First-principles data

When cubic gallium phosphide is calculated with GGA-PBEsol, the cell volume per atom is 20.1 A^3/atom. In experiments on it, the volume is 20.24 Å³/atom (diffraction).
We ran PW91 on rhombohedral PtNi (R-3m) and found that its DOS near E$_F$ (about ±0.2 eV) is 1.442 states/eV per atom, its average band velocity magnitude at E$_F$ is 3.375 10⁵ m/s, its spin polarization near the Fermi level is -66.73 % and its highest spin magnetic moment among all atomic sites is 0.766 μ_B. When Ni0.5Pt0.5 (alloy, Fm-3m) is measured, the ordered moment is 0.28 μB (for Ni, magnetic diffuse neutron scattering).
When K2TeCl6 (Fm-3m) (on the lattice of Tl2TeCl6) is calculated with MACE-MPA-0 (machine-learned potential), the bulk modulus K is 10 GPa.
When tetragonal ordered Zr$_{0.25}$Ti$_{0.75}$Se$_2$ (P-4m2) (ε$_{biax}$ = +2% in the (100) plane, all other strains zero) is calculated with GFN1-xTB (tight binding), the strain energy is 5.230 meV atom⁻¹ and the ⟨σ$_∥$⟩ (tension positive) is 1.844 GPa.
When ZrWSn2S4 (P-6m2) (+0.75% biaxial strain in the (0001) plane) is calculated with rSCAN, the computed band gap is 0.00 eV.
When orthorhombic Nb$_3$WO$_8$ (Cmmm) is calculated with DFT-LDA, the DOS near E$_F$ (about ±0.4 eV) is 0.467 states/eV per atom.
We ran PET-MAD-S 1.6 (machine-learned potential) on SnGe9Si6 (P3m1) (+0.5% uniaxial strain along [0001]) and found that its cell volume per atom is 22.5 A^3/atom.
We ran GGA-PBEsol on TaSbO5 (I4mm) (at 6 GPa) and found that its unit cell dimension a is 5.274 Å, its c-axis lattice parameter is 8.917 Å, its crystallographic density D$_x$ is 5.125 g cm⁻³, its average nearest-neighbor distance ⟨d$_{NN}$⟩ is 1.877 Å, its shortest center-to-vertex distance in the O coordination polyhedron is 1.824 Å and its longest O bond length in the first coordination shell is 1.904 Å.
We ran PET-MAD-S 1.6 (machine-learned potential) on hexagonal close-packed iridium and found that its lowest optical phonon frequency at Γ (imaginary shown as negative) is 100.9 cm⁻¹.
We ran r²SCAN on tetragonal calcium metaniobate (P4$_2$/mnm) ((001) in-plane biaxial strain of -3.6%) and found that its computed band gap is 2.66 eV.
We ran GGA-PBEsol on tetragonal BaTi$_2$SnS$_6$ (P4/mmm) (P = 2 GPa) (remark: doubtful) and found that its DOS near E$_F$ (about ±0.2 eV) is 0.259 states/eV per atom.
When V3MoNi8 (C2/m) (+1.2% shear strain between [001] and [010]) is calculated with MACE-MPA-0 (machine-learned potential), the strain energy is 0.686 meV atom⁻¹ and the tangential stress is 1.559 GPa.
When monoclinic TiSiN$_2$O (Cc) ((010) in-plane biaxial strain of +2.4%) is calculated with TPSS, the computed band gap is 2.52 eV.
When trigonal Co$_3$Pd (P-3m1) (uniaxial strain ∥ [0001]: +3%, transverse dimensions constant) is calculated with GGA-PBEsol, the average nearest-neighbor distance ⟨d$_{NN}$⟩ is 2.497 Å, the shortest center-to-vertex distance in the Co coordination polyhedron is 2.447 Å and the longest Co bond length in the first coordination shell is 2.679 Å.
When rhombohedral In$_2$GaAlO$_6$ (R3) is calculated with WC (remark: doubtful: it includes the strain energy of another functional's geometry), the formation energy is -2.03 eV/atom.
We ran TPSS on rock-salt titanium nitride and found that its DOS near E$_F$ (about ±0.2 eV) is 0.416 states/eV per atom and its average band velocity magnitude at E$_F$ is 7.170 10⁵ m/s.
We ran GGA-PBE on monoclinic Na$_2$H$_2$OS (Pm) and found that its crystallographic density D$_x$ is 1.745 g cm⁻³, its average nearest-neighbor distance ⟨d$_{NN}$⟩ is 1.552 Å, its unit cell dimension a is 3.849 Å, its b lattice parameter is 4.092 Å, its c-axis lattice parameter is 5.875 Å and its conventional unit cell angle β is 98.96 °.
We ran GFN1-xTB (tight binding) on cubic V$_4$CN$_3$ (Pm-3m) (-1.2% uniaxial strain parallel to [001]) and found that its cell volume per atom is 8.4 A^3/atom.
We ran GGA-PBE on a 2D slab of ordered GeAs$_{0.5}$P$_{0.5}$ (in-plane ε$_{xx}$ = ε$_{yy}$ = +1.5%) and found that its average nearest-neighbor distance ⟨d$_{NN}$⟩ is 2.429 Å, its thickness between the outermost atoms is 4.978 Å, its shortest center-to-vertex distance in the As coordination polyhedron is 2.482 Å and its longest As bond length in the first coordination shell is 2.523 Å.
We ran GFN1-xTB (tight binding) on a 2D slab of carbon (uniaxial strain of +1% in the sheet plane, transverse to the shortest primitive vector, no Poisson relaxation) (remark: doubtful: the k-mesh, or the interpolation on it, may be too coarse; without LO-TO splitting) and found that its highest phonon wavenumber at q = 0 (without LO–TO splitting) is 1492 cm⁻¹.
We ran DFT-LDA on EuGe2-type calcium disilicide ((11-20) in-plane biaxial strain of -2.25%) and found that its cell volume per atom is 19.7 A^3/atom. When unstrained CaSi2 (P-3m1) is measured, the volume is 22.25 Å³/atom (diffraction).
When monoclinic BaPbHf$_2$O$_6$ (Cm) is calculated with GGA-PBEsol (remark: doubtful: it relaxed to a cell whose proportions differ from the given one's by over 8%), the lowest optical phonon frequency at Γ (imaginary shown as negative) is -30.38 cm⁻¹.
We ran GGA-PBEsol on monoclinic ordered Si$_{0.5}$Sn$_{0.5}$ (Cc) and found that its cell volume per atom is 26.4 A^3/atom.
When orthorhombic In$_5$N$_2$P$_3$ (Imm2) is calculated with MACE-MPA-0 (machine-learned potential), the cell volume per atom is 21.7 A^3/atom.